Calculated properties

* GeSSe [Ima2, orthorhombic], fixed SiSSe cell: HSE06+D3 computed energy gap 2.62 eV
* HfPdAuAl [F-43m, cubic]: HSE06 computed energy gap 0.00 eV
* Cd2BiPS6 [Cmc2_1, orthorhombic]: r²SCAN computed energy gap 1.40 eV
* La4PtO8 [Cmmm, orthorhombic]: GW (G0W0@r2SCAN) computed energy gap 3.09 eV
* Ti8Al4CN3 [P-3m1, trigonal], [1-100] axis strained by -3%, remaining dimensions unchanged: optB86b-vdW computed energy gap 0.00 eV
* GaB3N3P [Amm2, orthorhombic]: HSE06 computed energy gap 0.00 eV
* Rh2Ir4In7Sn [Pm, monoclinic]: SG4 computed energy gap 0.00 eV
* Ga3NBi2 [P4/mmm, tetragonal]: HSE06 computed energy gap 0.00 eV
* ScHfAu4Si2 [Amm2, orthorhombic], -2.4% isotropic strain within the (001) plane: LDA computed energy gap 0.00 eV
* Mn3Co4Al [Cmmm, orthorhombic], +1.5% isotropic strain within the (001) plane: PBEsol computed energy gap 0.00 eV
* C4H7BrINTe2 [Cc, monoclinic], uniaxial strain ε = -1% along [001]: PBE0-1/3 computed energy gap 3.99 eV
* SrCu2Si2 [I4/mmm, tetragonal], at 16 GPa: AM05 computed energy gap 0.00 eV
* YBO2Se [Cmc21], +1.2% uniaxial strain along [010]: B1WC computed energy gap 3.40 eV; vs measured: unstrained YBO2Se (Cmc21): band gap = 3.45 eV (optical)
* Ag4CdHgSn2S4Se4 [P1, triclinic], at 3 GPa: PBEsol computed energy gap 0.34 eV
* BN [F-43m, cubic], -2% isotropic strain within the (111) plane: PBE0 computed energy gap 6.60 eV; vs measured: unstrained BN (cubic, F-43m): band gap = 6.5 eV (300 K)
* FeGe2 [I4/mcm], +4.5% shear strain between [110] and [001]: BEEF-vdW computed energy gap 0.00 eV; vs measured: unstrained FeGe2 (I4/mcm): band gap = 0 eV (metallic, no gap)
* Sn2Zr2Se7Te [Pm]: HSE06+D3(BJ) computed energy gap 0.00 eV
* MoPt2Se6 [C2/m, monoclinic]: mTASK computed energy gap 0.00 eV
* KAt [P6_3/mmc, hexagonal]: DSH computed energy gap 5.72 eV
* Zr6GaN [R-3], on the lattice of Ti6GaN: HSE06 computed energy gap 0.00 eV
* N [P-1], -0.75% uniaxial strain along [010]: PBEsol+D3 computed energy gap 6.60 eV; vs measured: N2 (Pa-3): optical gap = 8.5 eV (film, 6 K, VUV absorption)
* NaIn2Br3 [C2/c, monoclinic], C2 ordering, 56% unlike pairs: CAM-B3LYP computed energy gap 5.02 eV
* Co2PtNi [Amm2, orthorhombic], -3% isotropic strain within the (100) plane: PBEsol computed energy gap 0.00 eV
* Cs2Na2NiPdSe4 [Pmm2]: CAM-B3LYP computed energy gap 3.85 eV
* ZrNbGe2 [P-6m2, hexagonal], at 5 GPa: PBEsol+DMFT computed energy gap 0.00 eV
* Ni2CuAl5 [Imm2]: r²SCAN computed energy gap 0.00 eV
* V5RuGe2 [P-4m2, tetragonal], [100] axis strained by -2.4%, remaining dimensions unchanged: r²SCAN computed energy gap 0.00 eV
* Ti2RuNiAs2 [I-42d, tetragonal]: vdW-DF3-opt1 computed energy gap 0.44 eV
* In3Ga2AlP6 [Pm, monoclinic]: HSE06@PBE computed energy gap 1.90 eV
* Ta2MoPt [P4/mmm, tetragonal]: HSE06 computed energy gap 0.00 eV
* 2H-MoTe2 [P63/mmc], +2.25% shear strain between [1-100] and [0001]: r2SCAN0 computed energy gap 1.92 eV; vs measured: unstrained MoTe2 (2H (alpha), P63/mmc): band gap = 0.96 eV (77 K, scanning tunneling spectroscopy)
* CaLi4P2 [R-3m, rhombohedral]: DD-RSH-CAM computed energy gap 1.85 eV